Computed values

Within r2SCAN+rVV10, Nb2W3 [I4/mmm] is found to have a calculated band gap of 0.00 eV.
Within HSE06, PbSi3O8 [P3221] is found to have a calculated band gap of 3.99 eV.
TiNaKO3 [C2/c, #15] was studied in HSE06, where its calculated band gap equals 5.48 eV.
K4ZnW3O12 [P-1] was studied in HSE06, where its calculated band gap equals 6.09 eV.
Within r²SCAN, Nb9ZrBa4O18 [I4/mmm, #139] is found to have a calculated band gap of 0.00 eV.
TiZr3Ba4O12 [P4/mmm, #123] was studied in G0W0 with spin-orbit coupling, where its calculated band gap equals 3.56 eV.
Within r2SCAN+rVV10, Sb4O5I2 [P21/c, #14] is found to have a calculated band gap of 2.01 eV.
V3TlO9 [C2/c, #15] was studied in DD-r2SCANH with spin-orbit coupling, where its calculated band gap equals 4.79 eV.
trirutile Ta2CoO6 was studied in r²SCAN, where its calculated band gap equals 1.71 eV. In the lab, it shows an optical gap of 3.22 eV (taking the gap as direct, at an unstated temperature, by diffuse reflectance, on a powder).
Within HSE06, Li2ErCuBr6 [C2] (remark: 4f levels left out) is found to have a calculated band gap of 4.18 eV.
In2Ag2Se3S [C2, #5] was studied in r2SCAN+rVV10, where its calculated band gap equals 0.61 eV.
Within HSE06, Hf2PbBaO6 [R3, #146] is found to have a calculated band gap of 4.99 eV.
Mg3Ca4H14 [P-62m, #189] was studied in HSE06, where its calculated band gap equals 4.20 eV.
Within DD-r2SCANH with spin-orbit coupling, Nb2SrKO6F [Immm, #71] is found to have a calculated band gap of 4.71 eV.
Within an optimally tuned hybrid with spin-orbit coupling, GaF3 [R-3c, #167] is found to have a calculated band gap of 10.89 eV. Experimentally, it has a band gap of 9.8 eV.
Within r2SCANh, Al2Ge2O7 [C2/c, #15] is found to have a calculated band gap of 5.47 eV.
Within r²SCAN, Ti2TaC [C2/m] is found to have a calculated band gap of 0.00 eV.
Within HSE06, Al3Os [P42/mnm, #136] is found to have a calculated band gap of 0.85 eV.
Within DD-RSH-CAM with spin-orbit coupling, K3CuC4N4 [R3c, #161] is found to have a calculated band gap of 8.23 eV.
Within r²SCAN, Fe3Mn [Pm-3n, #223] is found to have a calculated band gap of 0.00 eV.
Within r²SCAN, PrKTe4 [P4/nbm, #125] (remark: 4f levels left out) is found to have a calculated band gap of 0.49 eV.
In3GaSb4 [I-42m] was studied in HSE06, where its calculated band gap equals 0.43 eV.
Within G0W0 with spin-orbit coupling, BeZnO2 [Pna21, #33] is found to have a calculated band gap of 5.70 eV.
Within HSE06, BaPd2S4 [P21/m] is found to have a calculated band gap of 1.76 eV.
spinel Sc2MnS4 was studied in r²SCAN, where its calculated band gap equals 1.61 eV.
Within HSE06, Mo2Zn3O9 [P21/m, #11] is found to have a calculated band gap of 4.50 eV.
Mg4NaP3 [R-3m, #166] was studied in HSE06, where its calculated band gap equals 2.02 eV.
Within G0W0 with spin-orbit coupling, WHf3N6 [Cmc21, #36] is found to have a calculated band gap of 2.64 eV.
SrP [P-62m, #189] was studied in HSE06, where its calculated band gap equals 1.14 eV.
Within r2SCANh, Nb2Sr6O11 [P1, #1] is found to have a calculated band gap of 4.90 eV.
Within HSEsol, galenobismutite (Bi2PbS4) is found to have a calculated band gap of 1.44 eV.
Within DD-RSH-CAM with spin-orbit coupling, ZnCuAgSiTe4 [I-4, #82] is found to have a calculated band gap of 1.63 eV.